CdCl2-type NiCl₂ in #166, pressure: 1.5 GPa
functional: PBE+D3(BJ)
largest spin moment on one atom: 1.437 μB
measured: NiCl2 (CdCl2 type, R-3m) at ambient pressure: ordered moment = 2.11 μB (for Ni)

cubic perovskite SrHfO₃
functional: GW (G₀W₀@LDA)
theoretical smallest direct gap: 6.061 eV
measured: SrHfO3 (Pnma): band gap = 6.1 eV (film, spectroscopic ellipsometry)